Calculated properties

Al₁₃Ge₂P₁₀Sb₅ (space group P1), two solute atoms near each other | HSE06 | computed widest DOS gap near the Fermi level EF: 0.732 eV | computed HOMO-LUMO energy gap ΔEHL: 0.576 eV
Li₃AcBi₂ (space group P-3m1), (11-20) face, t_film = 7.1 Å | PBEsol | E_vac − E_CBM: 3.6 eV
scheelite-type YVO₄, Zn atom occupying a vanadium lattice site (Zn(V)), substitution level 1/4 | LDA (remark: doubtful: the moment doesn't fit the electron count, so bands are partly filled on this k-mesh) | computed widest DOS gap near the Fermi level EF: 2.184 eV | computed HOMO-LUMO energy gap ΔEHL: 0.000 eV [experimental value: undoped YVO4 (zircon, I41/amd): band gap 3.8 eV (single crystal, optical absorption and reflectance)]
AuGaTe₂ (space group P1), Bi atom occupying a Te lattice site (Bi(Te)) (site 1 of 4), substitution level 1/12 | r²SCAN+SOC (remark: doubtful: it includes the strain energy of another functional's geometry) | ΔE_sub: 0.8 eV
CaZnPH (space group R-3m), (11-20) face, t_film = 8.0 Å | r²SCAN | computed band gap Eg: 1.6 eV
Nb₆C₃N (space group R3), neutral C antisite on the N site (C(N)), supercell size: 40 atoms, reference: pure elements | PET-OMAD-S (machine-learned potential) | formation energy E_f: 1.5 eV
Rb2PdCl3I (space group Amm2), (110) surface, 4.1 Å film | PBEsol | E_vac − E_CBM: 3.7 eV
Rb₃TaSe₂Po₂ (space group Fmm2), (110) face, t_film = 8.5 Å | LDA | ionization potential (IP): 4.8 eV